We ran hybrid DFT (HSE06) on AgBiSn2S4 in P2/m and found that its theoretical band gap is 0.00 eV.
When C₆H₈FNO₂ in P4₁ is calculated with hybrid DFT (HSE06), the theoretical band gap is 7.14 eV.
When CsScP₂S₇ in C2 is calculated with hybrid DFT (HSE06), the theoretical band gap is 3.13 eV.
When TlNbO3 in R-3 is calculated with hybrid DFT (HSE06), the theoretical band gap is 3.10 eV.
We ran hybrid DFT (HSE06) on CaCu2O4 in I41/amd and found that its theoretical band gap is 2.65 eV.
We ran hybrid DFT (HSE06) on CaAgCl₄ in I4₁md and found that its theoretical band gap is 1.33 eV.
When strontium germanate in P2₁2₁2₁ is calculated with hybrid DFT (HSE06), the theoretical band gap is 5.42 eV. In the lab, SrGeO3 (cubic perovskite, Pm-3m) shows a band gap of 2.7 eV.
When C₃₆H₄₄ in P1̄ is calculated with hybrid DFT (HSE06), the theoretical band gap is 3.02 eV.
When BaAg₂Pa₂O₇ in Immm is calculated with hybrid DFT (HSE06), the theoretical band gap is 2.86 eV.
We ran hybrid DFT (HSE06) on Na₂H₂P₂O₇·6H₂O in C2/c and found that its theoretical band gap is 7.32 eV.
We ran hybrid DFT (HSE06) on Y₃CuSiS₇ in P6₃ and found that its theoretical band gap is 2.74 eV.
We ran DFT (r2SCAN) on MgPt₂In in P4/mmm and found that its theoretical band gap is 0.00 eV.